Calculated properties

tetragonal calcium titanate (I4/mcm) (-2% biaxial strain in the (001) plane) was studied in PET-MAD-S 1.6 (machine-learned potential), where its volume equals 10.9 Å³/atom. As measured, unstrained CaTiO3 (I4/mcm) has a volume of 11.76 Å³/atom (298 K, diffraction).

Within LDA, Ba2O6PbZr (I4/m) is found to have a volume of 14.7 Å³/atom.

Within RPBE, C4Ta3V (C2/m) (C2/m order) is found to have a density of states within about 0.4 eV of the Fermi level of 0.398 states/eV per atom.

Ba3HfSn2O9 (P4/mmm) was studied in MACE-MPA-0 (machine-learned potential), where its volume equals 14.7 Å³/atom.

B2Fe2MnNi (Fmm2) (+5.4% shear strain between [100] and [010]) was studied in LDA, where its density of states within about 0.2 eV of the Fermi level equals 0.596 states/eV per atom, its spin polarisation near the Fermi level equals 6.56 % and its largest spin moment on one atom equals 2.275 μB.

Within PBE, ordered MnS0.5Te0.5 (P3m1) is found to have a volume of 19.6 Å³/atom.

Within SevenNet-0 (machine-learned potential), lithium hexafluoroaurate (LiAuF6) (R-3) (+1.6% biaxial strain in the (0001) plane) is found to have an energy relative to the unstrained cell of 0.388 meV/atom and a mean in-plane stress, positive in tension of 0.227 GPa.

Within r2SCAN+rVV10, Mo2SSe2Te (P3m1) is found to have a calculated smallest direct gap of 1.534 eV.